DFT results

Task: estimate the GFN1-xTB (tight binding) result for W in Im3̄m (+1.5% uniaxial strain along [110]).
Answer: volume 17.2 Å³/atom
As measured, unstrained W (Im-3m) has a volume of 15.85 Å³/atom (298 K, diffraction).

Task: estimate the HSE06 hybrid DFT result for MnCdCl₂ in C2/m (remark: doubtful: it relaxed to a cell whose proportions differ from the given one's by over 8%).
Answer: volume 30.8 Å³/atom

Task: estimate the HISS result for Al₆AsSb₅ in P3m1 (on the lattice of Ga6AsSb5).
Answer: calculated band gap 1.45 eV

Q: What does MACE-MPA-0 (machine-learned potential) give for KLuO₂ in P6₃/mmc?
A: The bulk modulus is 86 GPa.

Q: What does vdW-DF3-opt2 give for TiMoSSe₃ in P3m1 (+1.6% biaxial strain in the (0001) plane, other dimensions held)?
A: The density of states within about 0.2 eV of the Fermi level is 0.382 states/eV per atom, the energy relative to the unstrained cell is 6.183 meV/atom and the mean in-plane stress, positive in tension is 3.024 GPa.

Task: estimate the DFT (PBEsol) result for Mo₃RhAl₄ in Cmmm.
Answer: elastic Debye temperature 441.9 K

Task: estimate the DFT (PBEsol) result for ordered In₀.₂₅Al₀.₇₅N in R3m (+3.6% biaxial strain in the (0001) plane, other dimensions held).
Answer: mean distance to the nearest neighbour 1.940 Å, shortest distance from In to its first shell of neighbours 2.103 Å and longest distance from In to its first shell of neighbours 2.201 Å

Task: estimate the PET-MAD-S 1.6 (machine-learned potential) result for Na₂ThSnS₄ in P2/m.
Answer: volume 24.4 Å³/atom

Q: What does DFT (PBEsol) give for Tl₂HgSiSe₄ in I4̄2m (+3% biaxial strain in the (100) plane, other dimensions held)?
A: The energy relative to the unstrained cell is 10.43 meV/atom and the mean in-plane stress, positive in tension is 1.977 GPa.

Task: estimate the PET-OMat-S (machine-learned potential) result for Al₂B₂N₂SbAs in Cm (remark: without LO-TO splitting).
Answer: highest zone-center phonon frequency 791 cm-1

Q: What does HISS+SOC give for Hf3PbO8 in I-42m?
A: The calculated band gap is 4.29 eV.

Q: What does r2SCAN meta-GGA give for ZnIr₂Se₄ in Fd3̄m?
A: The lattice constant a is 10.50 Å, the density is 8.787 g/cm³ and the mean distance to the nearest neighbour is 2.497 Å.

Task: estimate the PET-OMat-S+D3(BJ) (machine-learned potential) result for Cu₂CdSiSe₄ in I4̄2m (remark: without LO-TO splitting).
Answer: highest zone-center phonon frequency 411 cm-1

Q: What does DFT (PBEsol) give for RbPbIrH₆ in F4̄3m?
A: The lowest optical phonon at the zone centre (negative if imaginary) is 39.76 cm⁻¹, the mean electronic relative permittivity is 5.548, the long-wavelength refractive index (mean over directions) is 2.356 and the birefringence (extraordinary less ordinary index) is 0.000.

Task: estimate the r2SCAN meta-GGA result for FrAgF₅ in C2/m (remark: without LO-TO splitting).
Answer: highest zone-center phonon frequency 602 cm-1

Task: estimate the rVV10 result for WReTe₄ in R3m.
Answer: volume 27.0 Å³/atom